formula; symmetry; system; theory; result; experiment
ordered InP0.4As0.6; I-4m2, tetragonal; -; GFN1-xTB (tight binding); "isotropic shear modulus μ (Hill approximation) 17.90 GPa; modulus of elasticity (Hill average) 48.72 GPa; elastic stiffness coefficient c11 86.98 GPa; elastic stiffness coefficient c12 37.88 GPa; elastic stiffness coefficient c13 50.32 GPa; elastic stiffness coefficient c33 75.45 GPa"; -
AuSn; Fm-3m; -; DFT-HSE06; atomic volume 23.2 Å3/atom; AuSn (P63/mmc): volume 22.35 Å³/atom (diffraction)
GaSeI; C2/m; -; rVV10; bulk modulus 19 GPa; -
Pt2AuAl; P4/mmm, tetragonal; -; optPBE-vdW; atomic volume 15.9 Å3/atom; -
Ba3SrI4Br4; Pm, monoclinic; -; r2SCANh; calculated band-gap energy 4.58 eV; -
HgGa4P4Te; R3m; -; DFT-HSE06; calculated band-gap energy 0.38 eV; -
Ca2HgNP; P4/mmm, tetragonal; -; rVV10; atomic volume 20.6 Å3/atom; -
AuYTe2; R3m, rhombohedral; -; DFT (LDA); atomic volume 31.0 Å3/atom; -
Y4HfZrN6; C2/m, monoclinic; (001) in-plane biaxial strain of -1.2%; DFT-r2SCAN; "mean density of states in a window of roughly ±0.4 eV centred on E_F 0.183 states/eV per atom; strain energy per atom 5.465 meV/atom; average in-plane stress (tensile positive) -5.503 GPa"; -
Ba4PbO5; I4; -; SevenNet-l3i5 (machine-learned potential); formation energy from the elements -2.23 eV/atom; -
OsOI2; Immm, orthorhombic; -; r2SCAN+rVV10; atomic volume 24.6 Å3/atom; -
Mo2Ru3Ni; P3m1, trigonal; +2.25% shear, axes [11-20] and [1-100]; DFT (LDA); calculated band-gap energy 0.00 eV; -